Computed values

Calculations on SnZrSr2O6 in Fm-3m with B3LYP yield a computed lowest direct band-gap energy E_dir of 6.334 eV.
With DFT (r2SCAN), we obtain for Ba2SrF6 in P-3m1 a computed lowest direct band-gap energy E_dir of 7.348 eV.
Calculations on GaB5N3As3 in P-6m2 with rev-vdW-DF2 (remark: doubtful) yield a computed lowest direct band-gap energy E_dir of 0.416 eV.
Calculations on PbSrHf2O6 in P4/mmm (at 3 GPa) with DFT-PBE (remark: doubtful) yield a computed lowest direct band-gap energy E_dir of 3.258 eV.
Calculations on TiPbO2Se in P4mm with hybrid DFT (HSE06) yield a computed lowest direct band-gap energy E_dir of 1.897 eV.
With DFT-PBEsol, we obtain for TiSiO4 in C2 (under an applied pressure of 4 GPa) a computed lowest direct band-gap energy E_dir of 3.942 eV.
Calculations on willemite-II Si3N4 in I-43d (under biaxial strain of +2.4% in the (111) plane) with PBE0@PBE yield a computed lowest direct band-gap energy E_dir of 5.954 eV. Experimentally, unstrained Si3N4 (Fd-3m) has a band gap of 5.05 eV.
With GW (G0W0@PBE), we obtain for FeSi-type RuSi in P213 (under biaxial strain of +1.5% in the (001) plane) (remark: doubtful: the step to a band edge, which was taken from another method's bands, may not hold here) a computed lowest direct band-gap energy E_dir of 0.388 eV. In the lab, unstrained RuSi (P213) shows a band gap of 0.31 eV (activated resistivity).